Computed values

Q: What does rev-vdW-DF2 give for In2Te3 (Cmc21) (-0.5% biaxial strain in the (001) plane)?
A: The volume per atom is 34 Å³ per atom.
In the lab, unstrained In2Te3 (F-43m) shows a volume of 35.18 Å³/atom (diffraction).

Q: What does PET-OMat-S (machine-learned potential) give for Co6HfTaTiSi6 (Fmm2) (at 5 GPa)?
A: The volume per atom is 13 Å³ per atom.

Q: What does DFT (PBEsol) give for LuAu2 (P6/mmm) (+2.4% uniaxial strain along [0001])?
A: The volume per atom is 20 Å³ per atom.

Task: estimate the PET-OMat-S (machine-learned potential) result for Zr2Co2Li (Immm).
Answer: volume per atom 16 Å³ per atom

Task: estimate the r2SCAN meta-GGA result for NiCd6 (R-3m).
Answer: volume per atom 19 Å³ per atom

Q: What does r2SCAN meta-GGA give for shandite-type Rh3Pb2S2 (-0.8% biaxial strain in the (0001) plane)?
A: The volume per atom is 19 Å³ per atom.

Task: estimate the HSE06 hybrid DFT result for In6AlAs6P (R3m) (-1% biaxial strain in the (0001) plane).
Answer: volume per atom 27 Å³ per atom

Task: estimate the GFN1-xTB (tight binding) result for Pt7Ge (Fm-3m).
Answer: volume per atom 16 Å³ per atom

Q: What does r2SCAN meta-GGA give for K3NaAg2SbBi (Pm) (Pm order with 52% unlike pairs)?
A: The volume per atom is 33 Å³ per atom.

Q: What does r2SCAN+D3(BJ)-ATM give for C14H10N4O4 (P-1)?
A: The volume per atom is 10 Å³ per atom.
In experiments on it, the volume is 10.53 Å³/atom (298 K, diffraction).

Task: estimate the r2SCAN meta-GGA result for Cu2SiSe3 (Cc).
Answer: volume per atom 21 Å³ per atom

Q: What does r2SCAN+rVV10 give for Ta2Re (I4/mmm)?
A: The volume per atom is 17 Å³ per atom.